1. MgO6Sb2 in P4_2/mnm: revPBE+D3(BJ) calculated band gap E_g 1.17 eV; vs expt.: optical gap 4.05 eV (the middle of three measurements from 3.86 to 4.3 eV, at an unstated temperature)